Calculated properties

PBEsol+SOC run on terbium hexaboride (TbB₆) [#221], (111) face, 7.1 Å thick finished: DOS within ~0.2 eV of EF = 0.983 states/eV per atom, max. atomic spin moment ms = 5.605 μ_B, largest magnitude of the atomic orbital moment μL = 1.807 μ_B
DFT (LDA) run on ScInO(112̄0) surface [#166], 10.3 Å thick finished: DOS within ~0.2 eV of EF = 0.326 states/eV per atom
r²SCAN+SOC run on BaBi3 [Pm-3m] finished: DOS within ~0.2 eV of EF = 0.634 states/eV per atom
DFT (LDA) run on BaCaCu₂Si₂(112̄0) surface [#164], 8.2 Å thick finished: DOS within ~0.2 eV of EF = 0.929 states/eV per atom
r²SCAN+SOC run on Mg₂Pd₂In₃(100) surface [#12], 4.6 Å thick (remark: doubtful) finished: DOS within ~0.2 eV of EF = 0.512 states/eV per atom
r²SCAN+rVV10 run on Zr₂Ti₂C₃(001) surface [#12], 5.3 Å thick finished: DOS within ~0.2 eV of EF = 0.871 states/eV per atom
HSEsol run on η-trimanganese dinitride(110) surface [#139], 7.9 Å thick (remark: not the ground state) finished: DOS within ~0.2 eV of EF = 0.296 states/eV per atom, spin polarization P close to the Fermi level = -0.17 %, max. atomic spin moment ms = 3.985 μ_B
hybrid DFT (HSE06) run on CoPt [#164] finished: DOS within ~0.2 eV of EF = 0.380 states/eV per atom, spin polarization P close to the Fermi level = -17.81 %, max. atomic spin moment ms = 2.287 μ_B [lab value: CoPt (P4/mmm): ordered moment = 1.7 μB (powder, for Co, neutron diffraction)]
optB88-vdW run on nickel monotelluride (NiTe) [#160], (112̄0) face, 20.7 Å thick finished: DOS within ~0.2 eV of EF = 0.598 states/eV per atom
TM run on MgMo2Si2 [P4/mbm] finished: DOS within ~0.2 eV of EF = 0.186 states/eV per atom
DFT (LDA) run on MoCoNi₂Si₅(010) surface [#44], 3.8 Å thick finished: DOS within ~0.2 eV of EF = 0.778 states/eV per atom
WC run on ZrCu₂Zn(110) surface [#225], 8.7 Å thick finished: DOS within ~0.2 eV of EF = 0.462 states/eV per atom
vdW-DF-cx run on AuAl [#129] finished: DOS within ~0.2 eV of EF = 0.273 states/eV per atom, average band velocity magnitude at EF = 8.500 10⁵ m/s
DFT (r2SCAN) run on Ta₂Nb [#139] finished: DOS within ~0.2 eV of EF = 1.357 states/eV per atom, average band velocity magnitude at EF = 5.003 10⁵ m/s
DFT-PBEsol run on Y₅Zn(110) surface [#123], 5.0 Å thick finished: DOS within ~0.2 eV of EF = 2.049 states/eV per atom
DFT (r2SCAN) run on CaPtGa₂, thin (010)-oriented layer, thickness: approx. 10 Å finished: DOS within ~0.2 eV of EF = 0.429 states/eV per atom
hybrid DFT (HSE06) run on CaIrSn₃(100) surface [#107], 7.1 Å thick (remark: doubtful: the cells may differ in a second way, such as a distortion that only some of them made, so their differences needn't come from the stated change) finished: DOS within ~0.2 eV of EF = 0.382 states/eV per atom
DFT (r2SCAN) run on MgSc3In2 [P-3m1], (10-10) surface, 8.6 Å film finished: DOS within ~0.2 eV of EF = 0.965 states/eV per atom
DFT (r2SCAN) run on AuCu₄(110) surface [#87], 12.4 Å thick finished: DOS within ~0.2 eV of EF = 0.332 states/eV per atom
DFT (LDA) run on VNi₂Ga(100) surface [#139], 5.9 Å thick finished: DOS within ~0.2 eV of EF = 1.082 states/eV per atom
HISS run on Ag₃Cu₂ [#123] finished: DOS within ~0.2 eV of EF = 0.225 states/eV per atom
vdW-DF3-opt2 run on SrCu₃Ge₂(110) surface [#12], 11.6 Å thick finished: DOS within ~0.2 eV of EF = 0.486 states/eV per atom
optB86b-vdW run on RuCrO₄ [#65] finished: DOS within ~0.2 eV of EF = 0.655 states/eV per atom, spin polarization P close to the Fermi level = -11.13 %, max. atomic spin moment ms = 1.944 μ_B
HISS run on Cr₈Ru₅, thin (101̄1)-oriented layer, thickness ~8 Å, Ta replacing the outermost Cr atoms finished: DOS within ~0.2 eV of EF = 0.672 states/eV per atom
vdW-DF3-opt2 run on Ti₂RuAl₃(101̄0) surface [#194], 13.2 Å thick finished: DOS within ~0.2 eV of EF = 1.091 states/eV per atom
DFT-PBEsol run on YbAgBi [P63mc], (10-10) surface, 8.3 Å film (remark: doubtful: the average over energy may be far from the value at the Fermi level itself, and can even change the other way) finished: DOS within ~0.2 eV of EF = 3.997 states/eV per atom
hybrid DFT (HSE06) run on La₂AgSi₃(112̄0) surface [#187], 8.4 Å thick (remark: doubtful) finished: DOS within ~0.2 eV of EF = 0.493 states/eV per atom
PBEsol+U+SOC run on GdSn2 [Cmcm] finished: DOS within ~0.2 eV of EF = 0.462 states/eV per atom, max. atomic spin moment ms = 6.888 μ_B, largest magnitude of the atomic orbital moment μL = 0.005 μ_B
DFT (r2SCAN) run on PdAl [P213], (110) surface, 10.3 Å film (remark: doubtful) finished: DOS within ~0.2 eV of EF = 0.408 states/eV per atom
DFT (r2SCAN) run on NiPt(112̄0) surface [#156], 4.0 Å thick finished: DOS within ~0.2 eV of EF = 0.817 states/eV per atom, spin polarization P close to the Fermi level = -58.24 %, max. atomic spin moment ms = 1.108 μ_B
HSE12 run on CuSn₂, thin (001)-oriented layer, thickness ~12 Å, In replacing the outermost Sn atoms finished: DOS within ~0.2 eV of EF = 0.400 states/eV per atom
HSE12s run on Ti3Mo2 [R-3m], (0001) surface, 18.3 Å film finished: DOS within ~0.2 eV of EF = 0.880 states/eV per atom